Simulation summary

SrMgIn2Zn2 in P-3m1 by DFT (LDA) -> calculated energy gap 0.00 eV
K3AlP2 in Ibam, biaxial ε_∥ = +0.8%, (001) plane by DFT-HSE06 -> calculated energy gap 1.53 eV
BeSe in P42/mnm, -1% uniaxial strain along [001] by DFT-HSE06 -> calculated energy gap 3.73 eV [experimental value: unstrained BeSe (F-43m): band gap = 4.0 eV]
LiTiRhPb in F-43m, under uniaxial strain of +0.5% in the [001] direction by DD-RSH-CAM -> calculated energy gap 1.23 eV
Li2TlGaTe4 in I-4 by DFT-HSE06 -> calculated energy gap 1.68 eV
Ba2RuAlO6 in Fm-3m, shear strain of +3% between the [110] and [001] directions by DFT (LDA) (remark: not the ground state) -> calculated energy gap 0.00 eV
KCuI2 in I-42d by DFT-HSE06 -> calculated energy gap 2.83 eV
Ge7Si3 in R3m, biaxial ε_∥ = +2.4%, (11-20) plane by GFN1-xTB (tight binding) (remark: doubtful: the gap is so narrow that the bands may be crossed or inverted) -> calculated energy gap 0.07 eV
In2Al4P3Sb3 in P3m1, biaxial ε_∥ = -2%, (11-20) plane by DFT-HSE06 -> calculated energy gap 0.17 eV
ScPtPdIn in Imm2 by DFT-r2SCAN -> calculated energy gap 0.00 eV
Pt2P3N in P21, under uniaxial strain of -1.5% in the [010] direction by DFT-HSE06 -> calculated energy gap 0.74 eV
VGeP in P4/nmm, in the TaGeP lattice by HISS -> calculated energy gap 0.00 eV
Ga2AlPAs2 in I-4m2, biaxial ε_∥ = +0.8%, (001) plane by DD-r2SCANH -> calculated energy gap 2.06 eV
WMo2 in P4/nmm by DFT-r2SCAN -> calculated energy gap 0.00 eV
Al7As2Sb5 in R3m, under uniaxial strain of +2% in the [11-20] direction by BEEF-vdW -> calculated energy gap 0.37 eV
RuGe2 in I4/mcm by HISS -> calculated energy gap 0.00 eV
In3GaAlP5 in Cm by DFT-HSE06 -> calculated energy gap 1.99 eV
AgCuZnSiSe4 in I-4 by HISS -> calculated energy gap 2.50 eV
Sn2Se3S in C2 by DFT-r2SCAN -> calculated energy gap 1.82 eV
CaAl in Cmcm, in the SrAl lattice by DFT-HSE06 -> calculated energy gap 0.00 eV
Na2MgSiSe4 in I-42m by DFT-PBEsol -> calculated energy gap 2.13 eV
NbPtGa in F-43m by GW (G0W0@r2SCAN) -> calculated energy gap 1.01 eV
trigonal selenium, shear strain of +2.25% between the [0001] and [1-100] directions by r2SCAN-L -> calculated energy gap 0.98 eV [experimental value: unstrained Se (hexagonal, P3121): band gap = 1.74 eV (300 K, direct)]
Ga2AsP in Cmmm by DFT-r2SCAN -> calculated energy gap 1.01 eV [experimental value: Ga2AsP (alloy, F-43m): band gap = 2.0 eV (300 K)]